Calculated properties

Q: What does GGA-PBEsol give for a nanosheet of I₄NaSc?
A: The CBM depth below vacuum is 4.57 eV.

Q: What does GGA-PBEsol give for δ-molybdenum mononitride [P6₃mc] (ε = +3% along [0001], all other strain components zero)?
A: The density of states N(E) averaged over approximately EF ± 0.4 eV is 0.438 states/eV per atom, the E_strained − E_unstrained is 20.65 meV atom⁻¹ and the uniaxial stress (+ tensile, − compressive) is 21.56 GPa.

Q: What does GGA-PBE give for orthorhombic alane [Pnnm] ((010) plane strained biaxially by -4.5%, remaining dimensions unchanged)?
A: The theoretical lowest direct bandgap is 3.661 eV.
Measurements on unstrained AlH3 (R-3c) find an optical gap of 3.72 eV (powder, UV-vis diffuse reflectance absorption edge).

Q: What does GGA-PBE give for cubic thallium(I) chloride [F4̄3m]?
A: The directionally averaged hole effective mass (harmonic mean) is 1.732 m_e.
Measurements on TlCl (CsCl structure, Pm-3m) find a hole mass of 0.98 m_e (along perpendicular, polaron mass, X point).

Q: What does PET-MAD-S 1.6 (machine-learned potential) give for trigonal Cd₃Mg₃SeTe₅ [P3m1]?
A: The volume per atom is 33.4 Å^3/atom.

Task: estimate the GFN1-xTB (tight binding) result for triclinic GeSi₄Sn [P1̄] (uniaxial [010] strain of -1.5%).
Answer: E_strained − E_unstrained 1.777 meV atom⁻¹ and uniaxial stress (+ tensile, − compressive) -1.583 GPa

Q: What does r²SCAN give for cubic sodium yttrium bromide [Fm3̄m]?
A: The lattice constant a is 11.14 angstrom, the density is 3.063 g/cm³ and the average nearest-neighbor distance is 3.000 angstrom.

Task: estimate the LAK result for tetragonal BaCaO₆Ta₂ [P4/mmm] (P = 10 GPa).
Answer: density of states N(E) averaged over approximately EF ± 0.2 eV 0.235 states/eV per atom

Q: What does GGA-PBEsol give for orthorhombic MgO₂Zn [Pmmn] ((010) plane strained biaxially by +2%, remaining dimensions unchanged)?
A: The lowest optical-branch frequency at the BZ center (negative for an imaginary mode) is 114.3 cm^-1 and the one-third of the trace of the high-frequency dielectric tensor is 4.213.

Task: estimate the GGA-PBEsol result for Sc2GaAlO6 [P-6m2] (-1.2% uniaxial strain along [11-20]).
Answer: volume per atom 10.6 Å^3/atom

Task: estimate the GGA-PBE result for Hf2Zr3O10 [R-3m] (at 4 GPa).
Answer: lattice constant a 3.587 angstrom, lattice parameter c 43.93 angstrom, density 8.046 g/cm³, average nearest-neighbor distance 2.189 angstrom, shortest O–X distance (X in the first shell) 2.177 angstrom and maximum distance from O to its first-shell neighbors 2.215 angstrom

Q: What does GGA-PBE give for η-CMn₃Mo₃?
A: The net spin moment is 0.17 Bohr magnetons per atom.